Simulation summary

Compound, Symmetry, experiment, Method, Longitudinal speed of sound [km/s], Transverse speed of sound [km/s], Debye temperature [K]
Heusler Pd₂LiGe, Fm-3m, "Debye temperature 244 K (from the heat capacity's T³ term, on a polycrystal)", rVV10, 4.21, 1.76, 226
CrP₄, C2/c, -, PBEsol, 8.39, 5.19, 688
TaPbSe₂, P-6m2, "Debye temperature 144 K (single crystal, calorimetric, low-temperature heat capacity)", PBEsol, 3.21, 1.54, 157
wurtzite ZnO, -, "longitudinal speed of sound 6.4 km/s (zincite), transverse speed of sound 2945 m/s, or 2.945 km/s (wurtzite), Debye temperature 414 K (calorimetric, T→0 limit from published cryogenic heat capacities)", BEEF-vdW, 5.78, 2.82, 405
zinc blende GaSb, -, "longitudinal speed of sound 4.26 km/s (298 K), transverse speed of sound 2.52 km/s, Debye temperature 266 K", RPBE, 3.89, 2.34, 244
rutile MnF₂, P4₂/mnm, "longitudinal speed of sound 5.779 km/s (rutile, 300 K, Hill average of single-crystal constants, pulse ultrasonic), transverse speed of sound 2.764 km/s (rutile, 293 K, Hill average of single-crystal constants, pulse ultrasonic), Debye temperature 393 K (from elastic constants)", LAK, 5.88, 2.56, 349
L10 FePt, P4/mmm, "FePt (L1_0, P4/mmm): Debye temperature 340 K (correlated Debye model)", MS2, 4.81, 2.53, 350
In, I4/mmm, "longitudinal speed of sound 2.6 km/s (solid, probably near melting point), transverse speed of sound 710 m/s (A6 (tetragonal)), Debye temperature 108 K (compiled low-temperature limit)", AM05, 2.73, 1.09, 122
Fe₂LuO₄, R-3m, -, r2SCAN+U, 5.63, 2.50, 361
Al₅Er₃O₁₂ garnet, -, Debye temperature 630 K, r2SCAN+rVV10, 7.39, 4.26, 642
L12 Rh₃Zr, -, Debye temperature 436 K (calorimetric), optB88-vdW, 5.83, 3.22, 427
Pd₂Si, P-62m, "Debye temperature 337 K (calorimetric, low-temperature specific heat)", optB88-vdW, 5.04, 2.21, 296